Calculated properties

Formula	Space group	Case	Method	Remark	Result	lab value
Zn3S2Te	I-4m2, No. 119	-	PET-OMAD-S (machine-learned potential)	-	Voigt–Reuss–Hill shear modulus 28.47 GPa; Young's modulus (Voigt–Reuss–Hill average) 74.49 GPa; single-crystal elastic constant C11 116.9 GPa; single-crystal elastic constant C12 28.25 GPa; single-crystal elastic constant C13 52.13 GPa; single-crystal elastic constant C33 84.28 GPa	-
In3YN4	C2/m, No. 12	-	PBE	-	average volume per atom 13.5 A^3/atom	-
MoW	Cmmm, No. 65	+1.5% biaxial strain in (010), no Poisson relaxation	EAM (force field)	without LO-TO splitting	ω_max(Γ) 250 cm⁻¹	-
wurtzite BP	P6_3mc, No. 186	-	PBE+D4	-	calculated energy gap 1.04 eV	BP (F-43m): band gap = 2.0 eV (300 K)
kesterite Cu2ZnSnSe4	I-4	-2.25% biaxial strain in the (001) plane	RPBE+D3	-	average volume per atom 22.7 A^3/atom	unstrained Cu2ZnSnSe4 (I-42m): volume = 22.93 Å³/atom (diffraction)
TiHf2Pb3O9	Pm, No. 6	-	PW91	doubtful: it includes the strain energy of another functional's geometry	formation enthalpy -2.47 eV/atom	-
Pb3Eu	P4/mmm, No. 123	-	SevenNet-l3i5 (machine-learned potential)	-	average volume per atom 31.1 A^3/atom	Pb3Eu (Pm-3m): volume = 29.74 Å³/atom (diffraction)
BiTeCl	P6_3mc, No. 186	ε_biax = -0.8% in the (0001) plane	PBE+D3	-	calculated energy gap 1.29 eV	BiTeCl (P63mc): band gap = 0.77 eV (an absorption edge that doping may raise slightly, at 5 K, by infrared transmission, on thin flakes)
HfZr4O10	R-3m, No. 166	ε_biax = +2% in the (0001) plane	PBEsol	-	relative change in the (0001) interplanar spacing -2.344 %	-
Si3Ge3N8	Pm, No. 6	-	HSE06@PBE	-	calculated minimum vertical band gap 4.742 eV	-
InGa2N3	P3m1	+2.4% uniaxial strain along [1-100]	PBEsol	-	directionally averaged hole effective mass (harmonic mean) 0.176 m_e; ΔE vs. the undeformed cell 4.809 meV per atom; uniaxial stress σ (positive in tension) 5.128 GPa	-
HfCaO2S	P4/mmm, No. 123	-	SevenNet-l3i5 (machine-learned potential)	without LO-TO splitting	ω_max(Γ) 487 cm⁻¹	-
Ga3In2As5	C2, No. 5	uniaxial [100] strain of -2.4%	PBEsol	-	calculated energy gap 0.00 eV	Ga0.6In0.4As (alloy, F-43m): band gap = 0.9 eV (polycrystal, direct, n-type, extrapolated to 0 K, optical absorption)
WZn4O7	F-43m, No. 216	+2% biaxial strain in (111), no Poisson relaxation	LDA	-	mean in-plane stress (negative in compression) 7.117 GPa	-
Zr4CN3	R-3m, No. 166	ε_biax = +2.4% in the (0001) plane	PBEsol	-	electronic density of states near the Fermi level (within about 0.2 eV) 0.310 states/eV per atom; ΔE vs. the undeformed cell 20.34 meV per atom; mean in-plane stress (negative in compression) 11.17 GPa	-
NiFeB2	Amm2, No. 38	ε_biax = -0.5% in the (001) plane	PBEsol	-	average volume per atom 7.7 A^3/atom	-
Te	Pm-3m, No. 221	ε_biax = +0.75% in the (110) plane	PBE	-	average volume per atom 32.9 A^3/atom	unstrained Te (P3121): volume = 34.00 Å³/atom (diffraction)
Mg3Cd3S5Te	P3m1, No. 156	-	PET-OMat-S (machine-learned potential)	-	average volume per atom 26.1 A^3/atom	-
CoRuSi4	P4/mmm, No. 123	-	SevenNet-0 (machine-learned potential)	without LO-TO splitting	ω_max(Γ) 344 cm⁻¹	-
WSSe	-	sheet, +4% uniaxial strain along a shortest lattice vector, other dimensions held	GLLB-SC	-	electron band mass 0.28 m_e	-
TiInAs2	P3m1, No. 156	-	PBEsol	-	total magnetic moment per atom 0.17 μB per atom	-
Al2SeS	P-6m2, No. 187	-	PBE+D3(BJ)	without LO-TO splitting	ω_max(Γ) 483 cm⁻¹	-
Zn2STe	R3m, No. 160	ε_biax = +0.8% in the (0001) plane	PBEsol	without LO-TO splitting	ω_max(Γ) 296 cm⁻¹	-
NbTa2P3	P-3m1, No. 164	-	PET-OMat-S (machine-learned potential)	-	average volume per atom 16.3 A^3/atom	-
GaAl11	Amm2	-	RPBE	-	calculated energy gap 0.00 eV	-
cuprite-type Ag2O	-	ε_biax = +1.6% in the (110) plane	r2SCAN	without LO-TO splitting	ω_max(Γ) 555 cm⁻¹	unstrained Ag2O (Pn-3m): highest zone-centre phonon = 540 cm⁻¹ (powder, 300 K, far-infrared absorption)
FeMgCaH6	F-43m, No. 216	+1.5% biaxial strain in (110), no Poisson relaxation	SevenNet-0 (machine-learned potential)	-	ΔE vs. the undeformed cell 0.372 meV per atom; mean in-plane stress (negative in compression) 1.641 GPa	-
GeSiO4	P-6m2, No. 187	-	SevenNet-l3i5+D3(BJ) (machine-learned potential)	-	formation enthalpy -2.13 eV/atom	-
BiCa6SbN2	Fm-3m, No. 225	-	PET-OMat-S (machine-learned potential)	-	average volume per atom 23.5 A^3/atom	-
LuYSc2O6	Imm2	-	PBEsol	-	calculated energy gap 3.39 eV	-
cubic BaFeO3	Pm-3m	-0.5% biaxial strain in the (001) plane	PBE	-	electronic density of states near the Fermi level (within about 0.2 eV) 0.228 states/eV per atom; spin polarisation of the electronic states near the Fermi level -23.59 %; maximum local spin moment 2.838 Bohr magnetons; ΔE vs. the undeformed cell 0.547 meV per atom; mean in-plane stress (negative in compression) -1.527 GPa	-
NbMnSi2	P2_1, No. 4	-	r2SCAN	-	electronic density of states near the Fermi level (within about 0.2 eV) 0.434 states/eV per atom; spin polarisation of the electronic states near the Fermi level 11.41 %; maximum local spin moment 2.450 Bohr magnetons	-